First-principles data

optB86b-vdW run on GdScS3 (Pnma) finished: spin magnetic moment μS on the gadolinium atom = 6.89 μB
r²SCAN, Reuss's bound at 300 K run on spinel zinc gallate (Fd-3m) finished: bulk modulus = 190 GPa; vs expt.: bulk modulus 233 GPa (spinel)
RPBE run on cubic rubidium borohydride (F-43m) finished: modulus of elasticity in shear (isotropic) = 5.48 GPa, polycrystalline elastic modulus E = 13.7 GPa, aggregate Poisson's ratio = 0.245, elastic stiffness c11 = 17.5 GPa, elastic stiffness c12 = 4.7 GPa, elastic stiffness c13 = 4.7 GPa
PBE0 run on pyrite-type manganese ditelluride finished: computed minimum direct band gap = 1.56 eV
HSE06+D3 run on orthorhombic Ba₂YInTe₅ (Cmc2₁) finished: average volume per atom = 34.2 Å3/atom; vs expt.: volume 35.49 Å³/atom (153 K, diffraction)
PBE run on baryte (barium sulfate) finished: ΔHf = -2.23 eV/atom; vs expt.: formation enthalpy -1473 kJ/mol (barite, 298 K)
revPBE run on tarapacaite (potassium chromate) (remark: it relaxed far from the starting structure) finished: highest phonon frequency as q → 0 including the nonanalytic term = 928 cm⁻¹
RPBE run on sillenite-type bismuth silicon oxide finished: lattice parameter a = 10.454 angstrom; vs expt.: a = 10.104 Å